Simulation summary

Calculations on Ba2ZrTiO6 in P4/mmm, No. 123 with GGA-PBE yield a theoretical energy gap of 2.18 eV. As measured, Ba2ZrTiO6 (alloy, Pm-3m) has a band gap of 3.3 eV (diffuse reflectance). With GGA-PBE, we obtain for PbGePBi in R3m a crystal density of 6.742 g/cm3, an avg. NN distance rNN of 2.728 Å, an a-axis length of 4.665 Å and an average of the 4 shortest interatomic distances from the Ge site of 2.736 Å. Calculations on Pb4CGe3 in Amm2, No. 38 with GGA-PBEsol yield a crystal density of 7.886 g/cm3, an avg. NN distance rNN of 2.518 Å, an a-axis length of 4.258 Å, a lattice parameter b of 8.611 Å, a lattice constant c of 12.16 Å and an average first-shell bond length around the Pb site of 2.535 Å. With GGA-PBE, we obtain for Zn3Se2 in P4mm, No. 99 (remark: doubtful: it relaxed to a cell whose proportions differ from the given one's by over 8%) an effective mass of electrons of 0.36 m_e. With GGA-PBE, we obtain for B2AlP2As in P3m1, No. 156 (uniaxial strain ∥ [0001]: -1.2%) a theoretical energy gap of 0.65 eV. With GGA-PBEsol, we obtain for HfTiNbN3 in P3m1, No. 156 (biaxial ε∥ = -0.8%, (0001) plane) a mean atomic volume of 10.4 Å3/atom. With GGA-PBEsol, we obtain for PbSnS2 in Fd-3m, No. 227 a mean atomic volume of 24.6 Å3/atom. Calculations on Ga3PAs2 in Cc, No. 9 (biaxial ε∥ = +0.75%, (010) plane) with PET-OMat-S+D3(BJ) (machine-learned potential) yield a mean atomic volume of 22.2 Å3/atom. Calculations on HfZrTi2O8 in P2, No. 3 with GGA-PBE yield a mean atomic volume of 13.1 Å3/atom. With CHGNet 0.3.0 (machine-learned potential), we obtain for BaSrTi2O6 in P4mm (-1.5% biaxial strain in the (001) plane) a mean atomic volume of 12.8 Å3/atom. With PET-OMAD-S+D3(BJ) (machine-learned potential), we obtain for Cd2ZnTe3 in I-4m2 (-3% uniaxial strain along [001], other dimensions held) (remark: without LO-TO splitting) a highest phonon wavenumber at q = 0 (without LO–TO splitting) of 197 cm-1. Calculations on an atomically thin sheet of SnBiSbTe4 (uniaxial strain εyy = +1%, y in-plane and ⊥ shortest lattice vector) with HSE06@PBE yield a VBM depth below vacuum of 5.19 eV. Calculations on HfZrO4 in Pc, No. 7 (uniaxial strain ∥ [010]: -1%) with GGA-PBE yield a mean atomic volume of 11.4 Å3/atom. Calculations on HfNb2O6 in C222, No. 21 with revPBE yield a lowest q = 0 optical phonon frequency ν_opt (minus sign if imaginary) of 38.70 cm-1. Calculations on Ge3Si7 in R3m, No. 160 with GFN1-xTB (tight binding) yield an elastic stiffness c13 of 45.25 GPa, an elastic stiffness c33 of 151.5 GPa, an elastic stiffness c44 of 37.98 GPa, a ν_VRH of 0.275, a Vickers hardness (empirical model) of 6.467 GPa and a speed of sound (longitudinal, polycrystalline) of 6.725 km/s. With r²SCAN, we obtain for Cs2Pb2ClBr5 in Fmm2 a formation energy per atom of -1.65 eV per atom.